BaGdF5 (C2/c, no. 15), at 300 K | DFT-r2SCAN | κ_lat (a axis): 2.4 W/m-K | LTC along the b-axis: 1.4 W/m-K | κ_ph ∥ c: 2.2 W/m-K
Ca2BiF (P21/c, no. 14), at 300 K | r2SCAN+rVV10 | κ_lat (a axis): 1.6 W/m-K | LTC along the b-axis: 1.7 W/m-K | κ_ph ∥ c: 1.4 W/m-K
TiCoBi (F-43m, no. 216), at 300 K | DFT-r2SCAN | κ_lat: 24 W/m-K | isotopically pure lattice thermal conductivity: 24 W/m-K | lattice contribution to the thermal conductivity with 100 nm grains: 12 W/m-K | thermal diffusivity of the lattice: 11 mm²/s | heat capacity at constant volume (C_v): 2.16 MJ/(m³ K) | heat-capacity-weighted anharmonic linewidth (% of frequency): 0.39
calcite-type VBO3 (R-3c), at 600 K | r2SCAN+U | κ_lat (a axis): 15 W/m-K | LTC along the b-axis: 15 W/m-K | κ_ph ∥ c: 14 W/m-K
HgZnTe2 (Cm, no. 8), at 300 K | r2SCAN+rVV10 | κ_lat: 0.99 W/m-K | isotopically pure lattice thermal conductivity: 1.0 W/m-K | lattice contribution to the thermal conductivity with 100 nm grains: 0.72 W/m-K | thermal diffusivity of the lattice: 0.77 mm²/s | heat capacity at constant volume (C_v): 1.29 MJ/(m³ K) | heat-capacity-weighted anharmonic linewidth (% of frequency): 4.4
Sr4MgSi2N6 (Fddd, no. 70), at 300 K | DFT-r2SCAN | κ_lat: 3.9 W/m-K | isotopically pure lattice thermal conductivity: 4.0 W/m-K | lattice contribution to the thermal conductivity with 100 nm grains: 3.3 W/m-K | thermal diffusivity of the lattice: 1.9 mm²/s | heat capacity at constant volume (C_v): 2.02 MJ/(m³ K) | heat-capacity-weighted anharmonic linewidth (% of frequency): 1.8
CaCuO2 (Cmcm, no. 63), at 600 K | DFT-r2SCAN | κ_lat (a axis): 2.5 W/m-K | LTC along the b-axis: 3.5 W/m-K | κ_ph ∥ c: 5.2 W/m-K
ScSe2 (C2/m), at 600 K | DFT-r2SCAN | κ_lat (a axis): 2.4 W/m-K | LTC along the b-axis: 2.1 W/m-K | κ_ph ∥ c: 2.7 W/m-K
Ca2(Se2O5)(SeO3) (P-1), at 300 K | DFT-r2SCAN | κ_lat: 1.5 W/m-K | isotopically pure lattice thermal conductivity: 1.5 W/m-K | lattice contribution to the thermal conductivity with 100 nm grains: 1.2 W/m-K | thermal diffusivity of the lattice: 0.68 mm²/s | heat capacity at constant volume (C_v): 2.13 MJ/(m³ K) | heat-capacity-weighted anharmonic linewidth (% of frequency): 3.4
Cu2ZnSiSe2S2 (C2, no. 5), at 600 K | DFT-r2SCAN | κ_lat (a axis): 2.6 W/m-K | LTC along the b-axis: 2.6 W/m-K | κ_ph ∥ c: 2.6 W/m-K
CuZn(SO4)2 (P21/c, no. 14), at 600 K | DFT-r2SCAN | κ_lat: 1.6 W/m-K | isotopically pure lattice thermal conductivity: 1.6 W/m-K | lattice contribution to the thermal conductivity with 100 nm grains: 1.5 W/m-K | thermal diffusivity of the lattice: 0.50 mm²/s | heat capacity at constant volume (C_v): 3.10 MJ/(m³ K) | heat-capacity-weighted anharmonic linewidth (% of frequency): 5.9
SmScO3 (Pnma), at 600 K | DFT-r2SCAN | κ_lat (a axis): 2.3 W/m-K | LTC along the b-axis: 2.1 W/m-K | κ_ph ∥ c: 2.5 W/m-K
MgTi2O2(PO4)2 (P21/c, no. 14), at 300 K | DFT-r2SCAN | κ_lat (a axis): 5.9 W/m-K | LTC along the b-axis: 5.4 W/m-K | κ_ph ∥ c: 5.4 W/m-K
α-GaO(OH) (Pnma), at 600 K | DFT-r2SCAN | κ_lat: 5.6 W/m-K | isotopically pure lattice thermal conductivity: 5.6 W/m-K | lattice contribution to the thermal conductivity with 100 nm grains: 4.5 W/m-K | thermal diffusivity of the lattice: 1.4 mm²/s | heat capacity at constant volume (C_v): 4.02 MJ/(m³ K) | heat-capacity-weighted anharmonic linewidth (% of frequency): 4.7
B2 TiCo (Pm-3m, no. 221), at 600 K | DFT-r2SCAN (remark: metallic, and in good metals electrons carry most of the heat; the lattice part leaves out scattering by electrons, so may be too high) | κ_lat: 26 W/m-K | isotopically pure lattice thermal conductivity: 28 W/m-K | lattice contribution to the thermal conductivity with 100 nm grains: 21 W/m-K | thermal diffusivity of the lattice: 8.7 mm²/s | heat capacity at constant volume (C_v): 3.04 MJ/(m³ K) | heat-capacity-weighted anharmonic linewidth (% of frequency): 0.49
herzenbergite (SnS), at 300 K | r2SCAN+rVV10 | κ_lat: 2.6 W/m-K | isotopically pure lattice thermal conductivity: 2.6 W/m-K | lattice contribution to the thermal conductivity with 100 nm grains: 2.0 W/m-K | thermal diffusivity of the lattice: 1.6 mm²/s | heat capacity at constant volume (C_v): 1.61 MJ/(m³ K) | heat-capacity-weighted anharmonic linewidth (% of frequency): 2.1; vs experiment: thermal conductivity 2.42 W/(m K) (single crystal, 300 K, light flash and DSC)
low-temperature 4H-SrMnO3, at 600 K | r2SCAN+U | κ_lat: 2.1 W/m-K | isotopically pure lattice thermal conductivity: 2.1 W/m-K | lattice contribution to the thermal conductivity with 100 nm grains: 2.0 W/m-K | thermal diffusivity of the lattice: 0.63 mm²/s | heat capacity at constant volume (C_v): 3.30 MJ/(m³ K) | heat-capacity-weighted anharmonic linewidth (% of frequency): 6.0
AgAlGeO4 (I-4), at 300 K | DFT-r2SCAN | κ_lat (a axis): 3.1 W/m-K | LTC along the b-axis: 3.1 W/m-K | κ_ph ∥ c: 2.7 W/m-K
Zn2SnSe4 (I-42m, no. 121), at 600 K | r2SCAN+rVV10 | κ_lat (a axis): 2.3 W/m-K | LTC along the b-axis: 2.3 W/m-K | κ_ph ∥ c: 3.3 W/m-K
LBO (LiB3O5), at 600 K | DFT-r2SCAN | κ_lat: 3.3 W/m-K | isotopically pure lattice thermal conductivity: 3.4 W/m-K | lattice contribution to the thermal conductivity with 100 nm grains: 3.0 W/m-K | thermal diffusivity of the lattice: 0.91 mm²/s | heat capacity at constant volume (C_v): 3.67 MJ/(m³ K) | heat-capacity-weighted anharmonic linewidth (% of frequency): 3.5
NiPt2Se6 (C2/m, no. 12), at 600 K | r2SCAN+rVV10 | κ_lat: 13 W/m-K | isotopically pure lattice thermal conductivity: 13 W/m-K | lattice contribution to the thermal conductivity with 100 nm grains: 7.1 W/m-K | thermal diffusivity of the lattice: 6.7 mm²/s | heat capacity at constant volume (C_v): 1.88 MJ/(m³ K) | heat-capacity-weighted anharmonic linewidth (% of frequency): 1.4
BaSr7MnTi7O24 (R3m, no. 160), at 300 K | r2SCAN+U | κ_lat (a axis): 5.0 W/m-K | LTC along the b-axis: 5.0 W/m-K | κ_ph ∥ c: 5.2 W/m-K
BaCaZnAs2 (Cmc21, no. 36), at 300 K | r2SCAN+rVV10 | κ_lat: 2.3 W/m-K | isotopically pure lattice thermal conductivity: 2.3 W/m-K | lattice contribution to the thermal conductivity with 100 nm grains: 1.6 W/m-K | thermal diffusivity of the lattice: 1.5 mm²/s | heat capacity at constant volume (C_v): 1.51 MJ/(m³ K) | heat-capacity-weighted anharmonic linewidth (% of frequency): 1.8
Ga2SiTe (I-42d, no. 122), at 300 K | r2SCAN+rVV10 | κ_lat: 12 W/m-K | isotopically pure lattice thermal conductivity: 13 W/m-K | lattice contribution to the thermal conductivity with 100 nm grains: 5.4 W/m-K | thermal diffusivity of the lattice: 8.2 mm²/s | heat capacity at constant volume (C_v): 1.49 MJ/(m³ K) | heat-capacity-weighted anharmonic linewidth (% of frequency): 0.59